Simulation summary

LDA run on fcc Ir (space group Fm-3m, No. 225) finished: cell volume per atom = 14.0 Å³ per atom; vs experiment: volume 14.15 Å³/atom (diffraction)
PBE run on SrPbDySbO6 (space group F-43m) finished: density = 7.518 g/cc, average nearest-neighbour interatomic distance = 2.215 Å, a-axis length = 8.417 Å, Pb-site bond length averaged over the 12 nearest neighbours = 2.978 Å
MEAM (force field) run on Cu4 Pt1 (space group R-3m, No. 166), (0001) in-plane biaxial strain of +1% finished: cell volume per atom = 12.9 Å³ per atom
LAK run on Fe1 O4 Ta1 (space group C2/m, No. 12) (remark: doubtful: it includes the strain energy of another functional's geometry) finished: formation energy per atom = -2.66 eV atom⁻¹
rSCAN run on fcc Co finished: D(E) averaged from about 0.2 eV below to about 0.2 eV above EF = 0.719 states/eV per atom, mean Fermi velocity ⟨vF⟩ = 5.214 10⁵ m/s, DOS spin polarization near EF = -66.77 %, largest on-site spin moment = 1.943 μB; vs experiment: Co (cubic close-packed (fcc), nanocrystalline, Fm-3m): ordered moment 1.8 μB (film, 21.6 nm, for Co, 300 K, SQUID magnetometry)
r2SCAN+rVV10 run on As1 B3 Ga3 N5 (space group P3m1, No. 156) finished: a-axis length = 2.807 Å, c = 17.67 Å, density = 5.325 g/cc, average nearest-neighbour interatomic distance = 1.719 Å, minimum distance from N to its nearest neighbors = 1.507 Å, longest N bond length in the first coordination shell = 1.708 Å
LDA run on Co2 Li1 (space group P63/mmc, No. 194), FM state finished: D(E) averaged from about 0.4 eV below to about 0.4 eV above EF = 1.008 states/eV per atom, DOS spin polarization near EF = -56.52 %, largest on-site spin moment = 1.592 μB
PBE+U run on Hf1 Nb1 O8 Ti2 (space group Cmm2, No. 35) finished: largest on-site spin moment = 0.599 μB